Calculated properties

compound, symmetry, case, method, remark, calculated band gap [eV], experiment
Sn4PtS10, C2/m, -, HSE06+D3(BJ), "doubtful: differences from other cells or methods may come from unequal k-meshes, smearings or other settings", 2.17, -
Pt5Al, C2/m, "(100)-oriented surface, film 11.5 angstroms in thickness", HISS, -, 0.00, -
Pd2Au8Ag, C2/m, "(100)-oriented surface, film 14.0 angstroms in thickness", HISS, -, 0.00, -
Mg2Cd3Te5, I-4m2, "(100)-oriented surface, film 9.2 angstroms in thickness", HLE17, -, 2.41, "Cd0.6Mg0.4Te (alloy, F-43m): band gap = 2.35 eV (film, 5 K)"
FePt, C2/m, "(100)-oriented surface, film 8.6 angstroms in thickness", PBEsol, -, 0.00, "bulk FePt (P4/mmm): band gap = 0 eV (metallic, no gap)"
BeO2, Pa-3, -, HSE06, -, 6.77, -
CaMgW2O8, I-4, -, PBEsol, -, 3.45, -
NiAg2Cu4, Cm, -, MS-PBEl, -, 0.00, -
W2S3Te, Cm, -, HISS, -, 1.40, -
PbCl2, -, "thin film exposing the (001) face, slab thickness of about 9 Å", rev-vdW-DF2, -, 3.33, -
TaIr2Cu, I4/mmm, "(100) surface, 7.9 Å film", r²SCAN+SOC, -, 0.00, -
Ni10Au2InCo3, Pmmm, -, HSE06, -, 0.00, -
Ti4Rh4As3P, P-43m, -, PBEsol, -, 0.82, -
CdHg3Se3Te, R3m, -, TASK, -, 0.33, -
CdGeN2, -, "(010) film, about 14 Å thick (on the ordered crystal's own axes), with Mg for the outermost Cd", HSE06, -, 2.32, -
Y6Rh5Cu, Cmmm, "(010)-oriented surface, film 7.2 angstroms in thickness", HSE06, -, 0.00, -
HfTaSnSe6, Cm, "atomically thin sheet, 1 ML", HSE06+D3(BJ), -, 0.00, -
Ti2Ta5, I4/mmm, -, PBEsol, -, 0.00, -
HfNi6Ge6, P6/mmm, "(10-11) surface, 11.4 Å film", HSE06, -, 0.00, -
BaSe3, Cmcm, -, HSE06, -, 1.16, "BaSe3 (P-421m): band gap = 1.6 eV (powder, optical absorption edge)"
Sr2BiSbO2Te3, Cm, -, r2SCAN, -, 0.82, -
Mn2Al3Cd9, C2, -, PBEsol+DMFT, -, 0.00, -
CaPb2SnS4, P2/m, -, PBEsol, -, 0.00, -
HgTl, Pm-3m, "(110)-oriented surface, film 5.3 angstroms in thickness", SG4, -, 0.00, -